{"formula": "Sb2O3", "sg": "C2/m", "xc": "r²SCAN", "volume [Å³/atom]": 18.5, "expt.": "Sb2O3 (Fd-3m): volume = 17.10 Å³/atom (diffraction)"}
{"formula": "tetragonal Bi₂ZnO₆", "sg": "No. 136", "xc": "r2SCAN+rVV10", "energy of formation [eV/atom]": -1.12}
{"formula": "orthorhombic MnPtGe", "sg": "No. 62", "xc": "r²SCAN", "volume [Å³/atom]": 16.2}
{"formula": "hexagonal Lu₅In₃", "sg": "No. 193", "xc": "r²SCAN", "energy of formation [eV/atom]": -0.45}
{"formula": "LaNi2Si", "sg": "R-3m", "xc": "GGA-PBE", "bulk modulus [GPa]": 100}
{"formula": "CsTmCdTe3", "sg": "Cmcm", "xc": "HSE", "remark": "4f levels left out", "theoretical band gap [eV]": 2.27, "expt.": "band gap = 2.01 eV (orthorhombic)"}
{"formula": "tetragonal CsOH·2H₂O", "sg": "No. 99", "case": "compare: structure", "xc": "LDA", "volume in LDA [Å³ per atom]": 10.05, "formation energy in LDA [eV per atom]": -1.429, "expt.": "CsH5O3 (Pca21): volume = 11.31 Å³/atom (diffraction)"}
{"formula": "SrNiO2", "sg": "Cmcm", "xc": "HSE", "theoretical least direct gap [eV]": 3.12, "density [g/cm³]": 5.37}
{"formula": "KZnNiF7", "sg": "Imma", "xc": "r²SCAN", "theoretical least direct gap [eV]": 1.57}
{"formula": "Cs4BSe2I3", "sg": "P4/mmm", "xc": "HSE", "theoretical least direct gap [eV]": 4.12}
{"formula": "cubic IrAsSe", "sg": "No. 198", "xc": "GGA-PBE", "theoretical least direct gap [eV]": 1.73}
{"formula": "rock-salt SnS", "sg": "Fm-3m", "xc": "r2SCAN+rVV10", "bulk modulus [GPa]": 61, "expt.": "SnS (alpha): bulk modulus = 36.6 GPa"}
{"formula": "tetragonal K₂PdS₆", "sg": "No. 84", "xc": "r2SCAN+rVV10", "density [g/cm³]": 2.94, "energy above competing phases [meV/atom]": 20, "cohesive energy [eV/atom]": 3.40}
{"formula": "cubic GeH", "sg": "No. 199", "xc": "HSE", "theoretical band gap [eV]": 3.42}
{"formula": "Al3CrV2O12", "sg": "C2/m", "xc": "r²SCAN", "density [g/cm³]": 3.74, "energy above competing phases [meV/atom]": 44, "cohesive energy [eV/atom]": 5.90}
{"formula": "rhombohedral CuAlF₆", "sg": "No. 155", "xc": "GGA-PBE", "energy of formation [eV/atom]": -2.39}